First-principles data

cubic BAs
functional: LDA
atomic volume: 13.2 Å³/atom
experiment: volume = 13.63 Å³/atom (diffraction)